C4NTi4W in R-3m was studied in r²SCAN, where its heat of formation equals -1.00 eV per atom. Be2Ru2Th in Fddd was studied in r²SCAN, where its heat of formation equals -0.30 eV per atom. Within r²SCAN, C5Ti6 in P3112 is found to have a heat of formation of -0.98 eV per atom. BaCo2Ge2 in I4/mmm was studied in r²SCAN, where its heat of formation equals -0.33 eV per atom. CsRh40Te8 in P4/mmm was studied in r²SCAN+rVV10, where its heat of formation equals -0.09 eV per atom. Within r²SCAN+U, Cu5PdGe5O14(CO4) in P1 is found to have a heat of formation of -1.32 eV per atom. AlGeNaO4 in Pna21 was studied in r²SCAN, where its heat of formation equals -2.43 eV per atom. AlGaGeRu2 in I41/amd was studied in r²SCAN, where its heat of formation equals -0.48 eV per atom. Within r²SCAN, Ir2B in P63/mmc is found to have a heat of formation of -0.15 eV per atom. La3Ni2B2N3 in I4/mmm was studied in r²SCAN+rVV10, where its heat of formation equals -1.19 eV per atom. PtGeTe in P213 was studied in r²SCAN, where its heat of formation equals -0.48 eV per atom. Within r²SCAN+rVV10, CaGaLiN2 in P21/c is found to have a heat of formation of -0.92 eV per atom. Ag2MgPd5 in P2/m was studied in r²SCAN, where its heat of formation equals -0.26 eV per atom. CaLi2O2 in P-3m1 was studied in PBE0, where its heat of formation equals -2.33 eV per atom. Within r²SCAN+rVV10, Be2SnSiAs4 in Pc is found to have a heat of formation of -0.25 eV per atom. Within r²SCAN, Al4Be2Ga2O11 in C2/c is found to have a heat of formation of -2.85 eV per atom. Within r²SCAN+rVV10, BaCu2O4 in P4/mnc is found to have a heat of formation of -1.42 eV per atom. Within r²SCAN+rVV10, Zn2Al4Cr3Te12 in C2/m is found to have a heat of formation of -0.51 eV per atom. brannerite-type O6ThTi2 was studied in r²SCAN, where its heat of formation equals -3.62 eV per atom. Experimentally, it has a formation enthalpy of -3097 kJ/mol (298 K, oxide melt drop solution calorimetry). chalcopyrite AgInSe2 in I-42d was studied in r²SCAN+rVV10, where its heat of formation equals -0.50 eV per atom. In experiments on it, the formation enthalpy is -241.8 kJ/mol. Within r²SCAN+rVV10, F2Mg in Pnma is found to have a heat of formation of -3.81 eV per atom. In the lab, F2Mg (P42/mnm) shows a formation enthalpy of -264 kcal/mol (298 K). Within r²SCAN, AgCu2TaS4 in P-42m is found to have a heat of formation of -0.68 eV per atom. S3SeSi2 in P21/c was studied in r²SCAN, where its heat of formation equals -0.70 eV per atom. Within r²SCAN+rVV10, CsMnSe2 in C2/c is found to have a heat of formation of -1.08 eV per atom. Within r²SCAN, BaF7Nb in Pa-3 is found to have a heat of formation of -3.77 eV per atom. BNi9Sr2 in P6/mmm was studied in r²SCAN, where its heat of formation equals -0.07 eV per atom. BaPb2S3 in Immm was studied in r²SCAN+rVV10, where its heat of formation equals -1.25 eV per atom. Within r²SCAN+rVV10, InMgS4Sc in P-4m2 is found to have a heat of formation of -1.56 eV per atom. Within r²SCAN+rVV10, AlKTe2 in C2/c is found to have a heat of formation of -0.94 eV per atom. La11Cr4ThN20 in Cm was studied in r²SCAN, where its heat of formation equals -1.42 eV per atom. Ga2TiZn in Pmma was studied in r²SCAN, where its heat of formation equals -0.41 eV per atom. Within r²SCAN+rVV10, GaMg2Rh in P63/mmc is found to have a heat of formation of -0.47 eV per atom.